DFT results

rock-salt CaO in Fm-3m by DFT (PBEsol) (remark: without LO-TO splitting) → top zone-centre optical mode 274 cm-1; vs experimental value: highest zone-centre phonon 311 cm⁻¹
CsLi2F3 in Immm, orthorhombic, fixed RbLi2F3 cell by r2SCAN meta-GGA (remark: without LO-TO splitting) → top zone-centre optical mode 467 cm-1
2H-GaAs, +3% biaxial strain parallel to (11-20), zero out-of-plane strain by DFT-LDA (remark: without LO-TO splitting) → top zone-centre optical mode 254 cm-1; vs experimental value: GaAs (P63mc): highest zone-centre phonon 267 cm⁻¹ (nanostructure, Raman scattering at room temperature)
monoclinic CdAg$_2$SiSSe$_3$ in Cm, +2% (001) biaxial strain by SevenNet-0 (machine-learned potential) (remark: without LO-TO splitting) → top zone-centre optical mode 432 cm-1
TiGaSi in Cmcm by HSE06 hybrid DFT (remark: without LO-TO splitting) → top zone-centre optical mode 401 cm-1
cubic TiSr$_2$GeO$_6$ in Fm-3m by MACE-MPA-0 (machine-learned potential) (remark: without LO-TO splitting) → top zone-centre optical mode 764 cm-1
cubic SnCuPtMg in F-43m by DFT (PBEsol) (remark: without LO-TO splitting) → top zone-centre optical mode 253 cm-1
cubic InCuIrZr in F-43m by MACE-MPA-0 (machine-learned potential) (remark: without LO-TO splitting) → top zone-centre optical mode 166 cm-1